Calculated properties

Q: What does BLYP give for TiMo<sub>2</sub>N<sub>3</sub> [P-6m2]?
A: The near-Fermi-level density of states (DOS, window half-width ≈ 0.4 eV) is 0.471 states/eV per atom.

Q: What does DFT-PBE give for Fe<sub>5</sub>CoSe<sub>6</sub> [P-3m1] (+1.5% [11-20] uniaxial strain, lateral dimensions fixed)?
A: The near-Fermi-level density of states (DOS, window half-width ≈ 0.4 eV) is 1.101 states/eV per atom, the spin polarisation of the electronic states near the Fermi level is -43.99 %, the largest atomic spin magnetic moment is 2.474 μB, the E<sub>strained</sub> − E<sub>unstrained</sub> is 1.485 meV/atom and the applied uniaxial stress (σ > 0 for tension) is 1.914 GPa.

Q: What does DFT-PBE give for Mg<sub>14</sub>CuCoO<sub>16</sub> [P4/mmm] (biaxially strained by -3% in the (001) plane) (remark: doubtful)?
A: The near-Fermi-level density of states (DOS, window half-width ≈ 0.4 eV) is 0.130 states/eV per atom and the spin polarisation of the electronic states near the Fermi level is -5.80 %.

Q: What does DFT (LDA) give for HfZrTa<sub>2</sub>Se<sub>8</sub> [P2/m] (biaxially strained by +4.5% in the (001) plane)?
A: The near-Fermi-level density of states (DOS, window half-width ≈ 0.4 eV) is 0.529 states/eV per atom.

Q: What does GFN1-xTB (tight binding) give for Mo₃ReS₈ [No. 44] (at a pressure of 2 GPa) (remark: doubtful: it relaxed to a cell whose proportions differ from the given one's by over 8%)?
A: The near-Fermi-level density of states (DOS, window half-width ≈ 0.4 eV) is 0.228 states/eV per atom.

Task: estimate the vdW-DF-C09 result for SbVTe4 [Pmn21] (-2% biaxial strain in the (001) plane).
Answer: near-Fermi-level density of states (DOS, window half-width ≈ 0.4 eV) 0.694 states/eV per atom

Q: What does DFT-PBE give for Nb<sub>6</sub>CP<sub>5</sub> [P2/m]?
A: The near-Fermi-level density of states (DOS, window half-width ≈ 0.4 eV) is 0.567 states/eV per atom.

Task: estimate the DFT-r2SCAN result for L12 MnPt3 [Pm-3m] (spins ferromagnetic).
Answer: near-Fermi-level density of states (DOS, window half-width ≈ 0.4 eV) 0.625 states/eV per atom, spin polarisation of the electronic states near the Fermi level 18.80 % and largest atomic spin magnetic moment 4.118 μB
As measured, MnPt3 (Pm-3m) has an ordered moment of 3.6 μB (for Mn).

Q: What does DFT-r2SCAN give for TiP [P-6m2]?
A: The near-Fermi-level density of states (DOS, window half-width ≈ 0.4 eV) is 0.434 states/eV per atom, the spin polarisation of the electronic states near the Fermi level is 8.81 % and the largest atomic spin magnetic moment is 0.607 μB.

Q: What does DFT-PBE give for W2GeSi3 [Aem2]?
A: The near-Fermi-level density of states (DOS, window half-width ≈ 0.4 eV) is 0.168 states/eV per atom.

Q: What does PBE+D3(BJ) give for WTaSe3Te [Imm2] (remark: doubtful)?
A: The near-Fermi-level density of states (DOS, window half-width ≈ 0.4 eV) is 0.412 states/eV per atom.

Task: estimate the DFT-r2SCAN result for L10 PtFe [P4/mmm] (-4.5% biaxial strain in the (110) plane) (remark: not the ground state).
Answer: near-Fermi-level density of states (DOS, window half-width ≈ 0.4 eV) 0.626 states/eV per atom and largest atomic spin magnetic moment 3.190 μB
When PtFe (P4/mmm) is measured, the ordered moment is 2.8 μB (for Fe, by neutron diffraction, on a bulk sample).

Q: What does PW91 give for CuNi<sub>2</sub>O<sub>4</sub> [Fd-3m] (biaxially strained by +0.8% in the (001) plane) (remark: doubtful)?
A: The near-Fermi-level density of states (DOS, window half-width ≈ 0.4 eV) is 0.551 states/eV per atom.

Task: estimate the DFT-r2SCAN result for TaGe [Cmmm].
Answer: near-Fermi-level density of states (DOS, window half-width ≈ 0.4 eV) 0.776 states/eV per atom

Task: estimate the DFT-r2SCAN result for Ta3FeS6 [P6322] (-1.5% uniaxial strain along [0001], other dimensions held).
Answer: near-Fermi-level density of states (DOS, window half-width ≈ 0.4 eV) 0.227 states/eV per atom, spin polarisation of the electronic states near the Fermi level 17.08 % and largest atomic spin magnetic moment 0.783 μB

Task: estimate the AM05 result for Th<sub>5</sub>Sb<sub>3</sub> [P6<sub>3</sub>/mcm] (pressure: 4 GPa).
Answer: near-Fermi-level density of states (DOS, window half-width ≈ 0.4 eV) 1.083 states/eV per atom

Task: estimate the DFT-PBEsol result for AuCuSn<sub>2</sub> [C2/m] (-3% [001] uniaxial strain, lateral dimensions fixed).
Answer: near-Fermi-level density of states (DOS, window half-width ≈ 0.4 eV) 0.360 states/eV per atom

Q: What does r2SCAN+SOC give for Hf<sub>3</sub>Au<sub>4</sub> [R-3]?
A: The near-Fermi-level density of states (DOS, window half-width ≈ 0.4 eV) is 0.731 states/eV per atom.

Task: estimate the DFT (LDA) result for pyrite-type IrSe<sub>2</sub>.
Answer: near-Fermi-level density of states (DOS, window half-width ≈ 0.4 eV) 0.677 states/eV per atom

Q: What does DFT-PBE give for La<sub>2</sub>Ni<sub>4</sub>Zn<sub>3</sub>Ge<sub>3</sub> [P6/mmm]?
A: The near-Fermi-level density of states (DOS, window half-width ≈ 0.4 eV) is 0.543 states/eV per atom.

Q: What does DFT-PBE give for Si<sub>8</sub>C<sub>7</sub>Ge [P3m1] (pressure: 4 GPa)?
A: The near-Fermi-level density of states (DOS, window half-width ≈ 0.4 eV) is 0.108 states/eV per atom.

Q: What does DFT-r2SCAN give for TaMo<sub>3</sub>S<sub>8</sub> [P-6m2] (biaxially strained by -1.5% in the (0001) plane)?
A: The near-Fermi-level density of states (DOS, window half-width ≈ 0.4 eV) is 0.167 states/eV per atom.

Q: What does WC give for SrIrCd<sub>4</sub> [Pmma] (biaxially strained by +3% in the (001) plane)?
A: The near-Fermi-level density of states (DOS, window half-width ≈ 0.4 eV) is 0.449 states/eV per atom.

Task: estimate the DFT-PBE result for Ba3Nb2SnO9 [P4/mmm].
Answer: near-Fermi-level density of states (DOS, window half-width ≈ 0.4 eV) 0.193 states/eV per atom